formula; space group; case; expt.; theory; remark; average volume per atom [Å^3/atom]
LiYS₂; R-3m; -; -; LDA; -; 19.0
cubic AlP; -; +1% uniaxial strain parallel to [111]; -; GGA-PBEsol; -; 20.6
ε-TiH2; I4/mmm; at 2.5 GPa; TiH2 (I4/mmm) at ambient pressure: volume 7.25 Å³/atom (diffraction); GGA-PBE; -; 7.1
delta-Al₃Ni₂; -; +3% uniaxial strain parallel to [0001]; -; PW91; -; 14.1
TiSi₂C₃; P3m1; under biaxial strain of +0.75% in the (0001) plane; -; GGA-PBEsol; -; 11.3
ordered Ga₀.₅Al₀.₅N; R3m; +0.5% uniaxial strain parallel to [1-100]; -; GGA-PBE; -; 11.3
TiMoC; R3m; -; -; MACE-MPA-0 (machine-learned potential); -; 12.5
tetragonal rutile SnO₂; -; -; volume 11.92 Å³/atom (diffraction); SevenNet-l3i5+D3(BJ) (machine-learned potential); -; 12.4
rhombohedral BaTiO₃; -; P = 5 GPa; BaTiO3 (R3m) at ambient pressure: volume 12.84 Å³/atom (diffraction); rigid-ion Morse (force field); doubtful; 12.5
ZnTe; F-43m; at 4 GPa; ZnTe (F-43m) at ambient pressure: volume 28.22 Å³/atom (diffraction); PET-MAD-S 1.6 (machine-learned potential); -; 26.5
cubic NaZnF₃; -; -; NaZnF3 (Pnma): volume 11.72 Å³/atom (293 K, diffraction); PET-OMAD-S (machine-learned potential); -; 12.7
BN; F-43m; +1% biaxial strain in the (001) plane; unstrained BN (F-43m): volume 5.91 Å³/atom (diffraction); MACE-MPA-0 (machine-learned potential); -; 6.1
InSb; -; P = 4 GPa; InSb (F-43m) at ambient pressure: volume 33.85 Å³/atom (diffraction); GGA-PBE; -; 33.1
ordered Mg₀.₂₅Zn₀.₇₅; P6₃/mmc; -; -; GGA-PBEsol; -; 15.4
B2 IrAl; -; -; -; r²SCAN; -; 13.4
ordered Mg₀.₅Zn₀.₅O; P4/mmm; under biaxial strain of +0.8% in the (110) plane; -; GGA-PBEsol; -; 9.6
RuCuAl₄; I422; -; -; SevenNet-l3i5 (machine-learned potential); -; 15.6
delta-TiCu; P4/mmm; -; volume 14.08 Å³/atom (diffraction); GGA-PBEsol; -; 13.6
cubic perovskite CsCdF3; Pm-3m; -1% biaxial strain in the (001) plane; -; LDA; -; 16.6
zinc blende CdS; -; under biaxial strain of +2.25% in the (110) plane; unstrained CdS (F-43m): volume 24.81 Å³/atom (diffraction); GGA-PBEsol; -; 25.2
Ga₂AlP₂Sb; I-4m2; -; -; GGA-PBEsol; -; 22.8
SrMgO2; P4/mmm; -; -; PBEsol+D3(BJ); -; 13.6
AlNi; R-3m; -; AlNi (Pm-3m): volume 11.96 Å³/atom (diffraction); GGA-PBEsol; -; 12.2
RuPdSi₂; P4/mmm; -; -; r2SCAN+SOC; -; 13.2